First-principles data

| compound | symmetry | system | method | remark | highest phonon wavenumber at q = 0 (without LO–TO splitting) [cm-1] | expt. |
|---|---|---|---|---|---|---|
| ordered InAs0.75P0.25 | No. 215 | - | GFN1-xTB (tight binding) | without LO-TO splitting | 320 | - |
| TiSSe | - | nanosheet | PET-OMat-S (machine-learned potential) | without LO-TO splitting | 361 | - |
| half-Heusler TaFeSb | - | +1.5% axial strain in the [110] direction | DFT-PBE | without LO-TO splitting | 268 | - |
| NbS2 | No. 164 | +1% (0001) biaxial strain | optB88-vdW | without LO-TO splitting | 374 | unstrained NbS2 (3-layer polytype, R3m): highest zone-centre phonon 450 cm⁻¹ (Raman spectroscopy) |
| ordered Mg0.75Zn0.25S | No. 221 | - | DFT-r2SCAN | without LO-TO splitting | 316 | - |
| Sc2InAl3N6 | No. 12 | - | PET-OMat-S (machine-learned potential) | without LO-TO splitting | 719 | - |
| B2 W0.5Mo0.5 | - | - | MACE-MPA-0 (machine-learned potential) | without LO-TO splitting | 192 | - |
| La4Hf3O12 | No. 148 | - | MACE-MPA-0 (machine-learned potential) | without LO-TO splitting | 718 | - |